With HISS, we obtain for a (10-10)-oriented surface of Ir-Al compound IrAl2 (P-62m) (12.3 Å thick) (remark: doubtful: it includes the strain energy of another functional's geometry) a surface energy of 2.16 J/m².

Calculations on the (001) surface of VSiO3 (C2/c) (7.4 Å film) with HSE (remark: not the ground state) yield a calculated band gap of 0.26 eV.

With GGA-PBEsol, we obtain for the Pt-Ni compound Pt7Ni2 (P-31m) a bulk modulus of 270 GPa.

Calculations on Mn_Co in Y-Ru-Co compound Y2RuCo (P4/mmm) (site fraction 1/8) with r²SCAN (remark: doubtful: the cells may be in different spin or electronic states, so their differences needn't come from the stated change) yield a lattice constant a of 4.813 Å, a lattice constant c of 3.397 Å, a mean distance from the doped site to its 8 nearest neighbours of 3.015 Å and a change in volume per atom of 3.336 %.

Calculations on a (110)-oriented surface of Ti-Mn-Rh compound Ti4MnRh3 (P4/mmm) (6.3 Å thick) with GGA-PBEsol yield a surface energy of 2.38 J/m².

With AM05, we obtain for Pt6Al8Si (platinum aluminum silicide) (R-3) a calculated band gap of 0.00 eV.

With HSE, we obtain for a (11-20)-oriented surface of AsPd2Te (P-6m2) (7.9 Å thick) a calculated band gap of 0.00 eV.

Calculations on P_Al in rhombohedral lanthanum aluminate (R-3c) (12.5% P doping) with HSE yield a calculated widest gap near the Fermi level of 3.179 eV and a calculated gap between filled and empty levels of 3.179 eV. As measured, undoped LaAlO3 (R-3c) has a band gap of 5.6 eV (single crystal, optical measurement).

With vdW-DF2, we obtain for a (110)-oriented surface of tungsten diarsenide (Cmc21) (12.6 Å thick) a calculated band gap of 0.00 eV.

Calculations on Cs2RbIn9 (I-4m2) with r²SCAN yield a formation energy of -0.28 eV per atom.

Calculations on Zr_Np in fluorite-type neptunium dihydride (site fraction 1/8) with GGA-PBEsol (remark: not the ground state) yield a density of states within about 0.4 eV of the Fermi level of 1.291 states/eV per atom, a spin polarisation near the Fermi level of 75.94 %, a net spin moment of the cell of 26.88 μB and a largest spin moment on one atom of 2.906 μB.

With HSE06+D3(BJ), we obtain for TiSn3S6Se2 (P-3m1) a calculated widest gap near the Fermi level of 1.102 eV and a calculated gap between filled and empty levels of 1.102 eV.

With HSE, we obtain for vanadium incorporated on the Ti sublattice in ScTiSi (scandium titanium silicide) (P4/nmm) (site fraction 1/8) a density of states within about 0.4 eV of the Fermi level of 0.483 states/eV per atom.

With GGA-PBEsol, we obtain for Zr_Ti in Ti-Ir-Co compound Ti2IrCo (R-3m) (site fraction 1/16) a density of states within about 0.4 eV of the Fermi level of 0.831 states/eV per atom, a net spin moment of the cell of 0.059 μB and a largest spin moment on one atom of 1.153 μB.

Calculations on H_O (site 2 of 3) in calcium orthotellurate (P21/c) (site fraction 1/24) with HSE yield a lattice constant a of 5.592 Å, a lattice constant b of 5.834 Å, a lattice constant c of 9.763 Å and a change in volume per atom of 1.156 %.

With rev-vdW-DF2, we obtain for neutral C_i in Sc-Pd-Ga compound Sc4PdGa3 (Pmm2) (32-atom supercell, referenced to the pure elements) (remark: doubtful: it includes the strain energy of another functional's geometry) a formation energy of -0.10 eV.

With GGA-PBEsol, we obtain for a (100)-oriented film of Br2HTl (thickness ≈ 7 Å, indices referred to the ordered cell) a lattice constant a of 7.334 Å, a lattice constant b of 7.946 Å and a height between the outermost atoms of 6.409 Å.

With HSE, we obtain for a (101)-oriented surface of Ta-Ir-Al compound TaIr4Al5 (P4/mmm) (8.7 Å thick) a density of states within about 0.2 eV of the Fermi level of 0.286 states/eV per atom.

With r²SCAN, we obtain for Bi_Si in MnAlSi (manganese aluminum silicide) (I4mm) (site fraction 1/16) a lattice constant a of 3.032 Å, a lattice constant c of 7.962 Å, a mean distance from the doped site to its 14 nearest neighbours of 2.777 Å and a change in volume per atom of 2.739 %.

Calculations on Hf2Ta3VC6 (C2/m) with GGA-PBEsol yield a formation energy of -0.75 eV per atom.

Calculations on a neutral Fe-on-Zn antisite in WFe4Zn (F-43m) (24-atom cell) with r2SCAN+rVV10 yield a density of states within about 0.4 eV of the Fermi level of 0.645 states/eV per atom, a spin polarisation near the Fermi level of 7.67 %, a net spin moment of the cell of 33.69 μB and a largest spin moment on one atom of 3.011 μB.

With HSE, we obtain for a (110)-oriented surface of L21 InPd2Sc (4.6 Å thick) a calculated band gap of 0.00 eV.

Calculations on neutral Va_N (4-fold site) in ordered Sc0.5Al0.5N (Pmc21) (32-atom supercell, referenced to the pure elements) with GGA-PBEsol yield a formation energy of 4.05 eV.

With SevenNet-l3i5 (machine-learned potential), we obtain for Ni_Fe in La-Fe-In compound La2FeIn8 (P4/mmm) (site fraction 1/4) (remark: not the ground state) a substitution energy of -0.87 eV.

With SevenNet-l3i5 (machine-learned potential), we obtain for neutral Cu_Co in Co-Ag-Cu compound CoAgCu (C2/m) (36-atom supercell, referenced to the pure elements) a formation energy of -0.26 eV.

Calculations on TaAs (Cmcm) with vdW-DF-C09 yield a calculated band gap of 0.00 eV.

With LDA, we obtain for the Ba-Mg-In-Ga compound BaMgInGa3 (P3m1) (remark: doubtful: it includes the strain energy of another functional's geometry) an energy of mixing from BaMgGa4 and BaMgIn4 in the P6/mmm structure of 23.64 meV/atom.

With PET-OMat-S (machine-learned potential), we obtain for a (100)-oriented surface of B19 NbPt (11.5 Å thick) a surface energy of 1.90 J/m².

Calculations on Al_Si in CaGePd2Si (I4mm) (site fraction 1/5) with r²SCAN yield a substitution energy of 0.07 eV.

With HSE, we obtain for the Mn-Fe-Pd-Ni compound Mn2FePd3Ni3 (R32) (remark: not the ground state) a volume of 14.0 Å³ per atom.

Calculations on a (100)-oriented surface of Ag-Cu compound Ag4Cu (I4/m) (9.5 Å thick) with HSE12 (remark: doubtful) yield a density of states within about 0.2 eV of the Fermi level of 0.209 states/eV per atom.

With r²SCAN, we obtain for Zr_Yb in Yb-Pd-Pb compound YbPdPb (P-62m) (site fraction 1/9) (remark: doubtful: the average over energy may be far from the value at the Fermi level itself, and can even change the other way) a density of states within about 0.4 eV of the Fermi level of 4.104 states/eV per atom.